Simulation summary

PBE run on cubic TiSe (space group Pm-3m) finished: net magnetization = 0.00 μ_B/atom
PBE run on orthorhombic Sn₂CaF₆ (space group Pmn2₁) finished: density ρ = 2.86 g/cm3, ΔE vs. competing phases = 26 meV per atom, E_coh = 4.48 eV/atom
HSE06 run on Sr2Ta2O7 (space group Cmcm) finished: enthalpy of formation = -3.15 eV/atom
r2SCAN run on Li2CaF4 (space group Cmcm) finished: V/N = 10.2 Å3/atom
HSE06+D3 run on CdCl2 (space group R-3m) finished: calculated direct band gap = 5.12 eV, density ρ = 4.16 g/cm3 [lab value: band gap 6.4 eV (single crystal, near-normal-incidence reflectance), density 4.047 g/cm³ (hexagonal, 298 K)]
r²SCAN+rVV10 run on orthorhombic SrIBr (space group Pnma) finished: density ρ = 4.31 g/cm3, ΔE vs. competing phases = 45 meV per atom, E_coh = 3.79 eV/atom
r2SCAN run on orthorhombic Ti₃ScS₆ (space group Cmc2₁) finished: enthalpy of formation = -1.76 eV/atom
r2SCAN run on cubic GaPtCrV (space group F-43m) finished: enthalpy of formation = -0.32 eV/atom